First-principles data

formula, symmetry, case, experiment, functional, remark, result
AlVC2, R3m, -, -, r²SCAN, doubtful: it includes the strain energy of another functional's geometry, formation energy from the elements -0.02 eV/atom
Sr2MgReO6, Fm-3m, "F at the O position (F_O), on 1 of 24 sublattice sites", -, PBE, -, density of states within about 0.4 eV of the Fermi energy 0.333 states/eV per atom; spin polarisation in the vicinity of the Fermi level 68.39 %; total spin magnetic moment of the cell 4.96 μ_B
hexagonal InN(11-20) surface, -, 5.3 Å slab, "bulk InN (P63mc): band gap 0.7 eV (300 K, direct)", HSE06, -, calculated band gap 1.30 eV
cubic GaAs(110) surface, -, 16.3 Å slab, "bulk GaAs (sphalerite, F-43m): band gap 1.42 eV (298 K)", HSE06@PBE, -, calculated band gap 1.26 eV
Mg2WB6, P6/mmm, "Zn at the Mg position (Zn_Mg), on 1 of 8 sublattice sites", -, PET-OMat-S (machine-learned potential), -, substitution energy 1.36 eV
GeBiSb3Te7, P3m1, -, -, rev-vdW-DF2, -, formation energy from the elements -0.15 eV/atom
Al2PAs, R3m, "Ge at the Al position (Ge_Al) (next to 1 As and 3 P), in-plane biaxial strain of +4.5%, (0001) orientation (pseudocubic {111}), 1-in-14 substitution", -, BLYP, doubtful: it includes the strain energy of another functional's geometry, substitution energy 2.41 eV
CsCl-type LaHg, -, "neutral La vacancy defect (Vac_La), Hg-rich environment, 32 atoms per supercell", -, PBE, -, E_f 0.41 eV
Hf3S5Se, Cm, -, -, PBE+D3(BJ), -, unit-cell parameter a 13.26 Å; b-axis lattice constant 3.626 Å; lattice parameter c 8.577 Å; crystallographic density Dx 6.452 g/cm^3; average nearest-neighbor distance ⟨dNN⟩ 2.545 Å; cell angle beta (conventional cell) 104.7 degrees
CuGaSSe(010) surface, Cc, 3.8 Å slab, -, LDA, -, CBM depth below vacuum 3.84 eV
La3PTe2(110) surface, I4/mmm, 12.7 Å slab, -, r²SCAN, -, work function φ 2.74 eV
NbVN2, P-6m2, -, -, PET-MAD-S 1.6 (machine-learned potential), -, formation energy from the elements -1.32 eV/atom
Mn2AlB2 MAB phase(100) surface, -, 7.2 Å slab, -, PBEsol, -, work function φ 4.61 eV
Ti2VCN2(10-10) surface, P-3m1, 5.2 Å slab, -, PBE, doubtful, average nearest-neighbor distance ⟨dNN⟩ 1.939 Å; extent of the slab's atomic coordinates along the surface normal 4.092 Å; minimum interatomic distance 1.828 Å
Ru4PdNi3Si4, Pm, -, -, PBEsol, -, density of states within about 0.4 eV of the Fermi energy 0.720 states/eV per atom
WMoSe4, Pmmn, "two-dimensional (2D) nanosheet, 1L", -, PBE+D3(BJ), -, CBM depth below vacuum 3.65 eV
Sc6Se3TeS5, -, sheet, -, PBEsol, doubtful, ionization potential 6.23 eV
InGaS3, R3c, -, -, PBE, -, cell volume per atom 20.8 Å³ per atom
Li2HOI(001) surface, Pnma, 6.6 Å slab, -, HSE06, -, CBM depth below vacuum 1.82 eV
β-Si3N4(0001) surface, P63/m, 5.9 Å slab, Si3N4 (amorphous): electron affinity 2 eV, PBE, -, CBM depth below vacuum 3.95 eV
MgPtO2(11-20) surface, R-3m, 8.9 Å slab, -, PBE, -, γ_surf 0.91 J/m2
Ti2Ni2GeSi, Pmn21, -, -, PBEsol, doubtful: it includes the strain energy of another functional's geometry, formation energy from the elements -0.82 eV/atom
InGaZnO4(11-20) surface, R3m, 8.3 Å slab, "bulk InGaZnO4 (R-3m): band gap 3.27 eV (powder, optical gap)", PBEsol, -, calculated Eg^dir 1.571 eV
2H-WSe2, P63/mmc, "neutral Se vacancy, 24-atom cell, W-rich", -, PBEsol, doubtful: it includes the strain energy of another functional's geometry, E_f 2.23 eV